Calculated properties

Calculations on the (010) face of Al$_2$As$_5$Ga$_2$In (No. 8) (4.1 Å film) with PBE+D3 (remark: doubtful: it includes the strain energy of another functional's geometry) yield a surface energy of 0.6 J/m2.
With DFT-PBEsol, we obtain for a neutral chlorine vacancy in Cl$_4$K$_2$Pd (No. 123) (28-atom cell) a computed widest gap near the Fermi level of 1.668 eV and a computed gap between filled and empty levels of 0.428 eV. When undoped Cl4K2Pd (P4/mmm) is measured, the optical gap is 1.83 eV (single crystal, 8 K, optical absorption).
Calculations on a phosphorus-on-sulfur substitution in As$_2$Li$_2$Mg$_3$S (No. 123) (1 in 4) with DFT-PBE yield a lattice constant a of 3.828 Å, a lattice constant c of 9.979 Å, a mean distance from the doped site to its 6 nearest neighbours of 2.569 Å and a change in volume per atom of 0.828 %.
Calculations on a lead-on-aluminum substitution (3-fold site) in Al$_2$NP (No. 156) (1 in 18) with DFT (LDA) yield a substitution energy of 2.1 eV.
Calculations on CrN$_2$Ti (No. 123) with DFT-PBEsol yield a density of states within about 0.2 eV of the Fermi level of 0.403 states/eV per atom, a mean Fermi velocity of 4.908 10⁵ m/s, a spin polarisation near the Fermi level of 5.66 % and a largest spin moment on one atom of 2.036 μB.
With PBE0@PBE, we obtain for the (110) surface of BNbO4 (I41/amd) (4.4 Å film) a computed band gap of 5.2 eV.
Calculations on beta-cristobalite SiO2 (I-42d) with Tersoff (force field) yield a volume of 16 Å³/atom. When SiO2 (P3221) is measured, the volume is 12.57 Å³/atom (diffraction).
Calculations on neutral antisite arsenic on the gallium sublattice (site 1 of 3) in AlAs$_6$Ga$_5$ (No. 146) (24-atom cell, from the pure elements) with DFT-PBEsol yield a formation energy of 1.9 eV.
Calculations on an arsenic-on-sulfur substitution (site 2 of 3) in S$_3$SeTiZr (No. 156) (1 in 12) with r²SCAN+D3(BJ) yield a density of states within about 0.4 eV of the Fermi level of 0.248 states/eV per atom.
Calculations on the (11-20) face of CdMnSeTe (No. 160) (8.7 Å film) with DFT-PBEsol (remark: not the ground state) yield a net magnetic moment of 1.2 μB/atom.
With RPBE, we obtain for the (110) face of CaHfIrZn (No. 216) (7.0 Å film) a density of states within about 0.2 eV of the Fermi level of 0.594 states/eV per atom.
With DFT-PBE, we obtain for the (010) face of N$_2$TiW$_2$Zr (No. 38) (14.1 Å film) (remark: doubtful: the cells may differ in a second way, such as a distortion that only some of them made, so their differences needn't come from the stated change) a surface energy of 2.0 J/m2.
With DFT-PBEsol, we obtain for the (11-20) face of SSeTeZn$_3$ (No. 156) (8.1 Å film) an ionization energy of 5.5 eV.
Calculations on a neutral cobalt vacancy (site 1 of 2) in alpha-Co$_2$Si (24-atom cell) with DFT-PBE yield a mean outward shift of the defect site's first shell of neighbours of -0.034 Å and a largest shift of a host atom of 0.150 Å.
With DFT-PBEsol, we obtain for the (11-20) face of AsCeNi (No. 194) (4.0 Å film) (remark: doubtful) a density of states within about 0.2 eV of the Fermi level of 2.042 states/eV per atom and a spin polarisation near the Fermi level of 90.93 %.
Calculations on the (100) face of O$_2$Ti-B (11.8 Å film) with DFT-PBE yield an ionization energy of 7.5 eV. As measured, O2Ti (phase not stated) has an ionisation energy of 7.3 eV.
With DFT (r2SCAN), we obtain for a germanium-on-phosphorus substitution in a sheet of MnPTe$_3$ (1 in 6) (remark: doubtful: it includes the strain energy of another functional's geometry) a substitution energy of -0.6 eV.
With DFT-PBE, we obtain for the (010) face of C$_3$Ge$_2$Si$_6$Sn (No. 8) (5.4 Å film) a mean distance to the nearest neighbour of 2.016 Å, a distance between the film's outermost nuclei of 4.493 Å and a shortest distance between two atoms of 1.788 Å.
Calculations on CoCs$_2$S$_2$ (No. 72) with DFT-PBE yield a largest spin moment on one atom of 2.173 μB.
With DFT (r2SCAN), we obtain for As$_5$Ga$_2$In$_3$ (No. 44) (remark: doubtful: the gap is so narrow that the bands may be inverted) a hole mass (harmonic mean over directions) of 0.054 m_e.
Calculations on BaTiO3 (Amm2) with DFT (r2SCAN) yield a computed widest gap near the Fermi level of 2.682 eV and a computed gap between filled and empty levels of 2.682 eV. In experiments on BaTiO3 (tetragonal, P4mm), the band gap is 3.2 eV.
With DFT-PBE, we obtain for a (001) film of TiRuGe (about 12 Å thick (on the ordered crystal's own axes), with Si for the outermost Ti) a computed band gap of 0.0 eV.
With DFT (r2SCAN), we obtain for CuPt-ordered AlInP$_2$ a volume of 23 Å³/atom.
Calculations on Al2GaBAs4 (P-42m) with DFT-PBEsol yield a density of 4.437 g/cm³, a mean distance to the nearest neighbour of 2.259 Å, a lattice constant a of 5.443 Å, a lattice constant c of 5.485 Å, a mean distance from Al to its 4 nearest neighbours of 2.442 Å and a mean distance from B to its 4 nearest neighbours of 2.149 Å.
With DFT (LDA), we obtain for the (11-20) face of CaCuP (No. 194) (8.0 Å film) a computed band gap of 0.7 eV. In the lab, CaCuP (hexagonal, planar Cu-P sheets, P63/mmc) shows a band gap of 0.9 eV (film, optical transmission and reflection).
Calculations on a bismuth-on-tellurium substitution (site 3 of 4) in Cd$_3$SeTe$_2$ (No. 156) (1 in 12) with DFT (LDA) (remark: doubtful: the moment doesn't fit the electron count, so bands are partly filled on this k-mesh) yield a net spin moment of the cell of 0.554 μB and a largest spin moment on one atom of 0.199 μB.
With hybrid DFT (HSE06), we obtain for Cl$_6$Cs$_2$Pb (No. 139) a computed band gap of 2.6 eV.
Calculations on the (001) face of α-PbO2-type O$_2$Sn (No. 60) (7.9 Å film) with DFT-PBEsol yield a computed smallest direct gap of 0.673 eV. Experiment gives O2Sn (Pbcn) a band gap of 3.74 eV (film, optical transmission).
Calculations on a 2D sheet of epsilon-GaTe (No. 187) (2 layers) with DFT-PBE yield an electron affinity of 4.0 eV.
Calculations on As$_3$In$_5$PSb (No. 160) with PET-MAD-S 1.6 (machine-learned potential) yield an elastic constant C44 of 21.61 GPa, a Poisson's ratio (Hill average) of 0.306, a Vickers hardness (empirical estimate) of 3.658 GPa, a longitudinal speed of sound in a polycrystal of 3.989 km/s, a transverse speed of sound in a polycrystal of 2.111 km/s and an elastic Debye temperature of 228.5 K.
Calculations on AlInS$_3$ (No. 155) with DFT (LDA) yield a bulk modulus of 96 GPa.
With DFT-PBE, we obtain for the (100) face of Ge$_2$IrPt (No. 31) (9.1 Å film) (remark: doubtful: it includes the strain energy of another functional's geometry) a surface energy of 1.5 J/m2.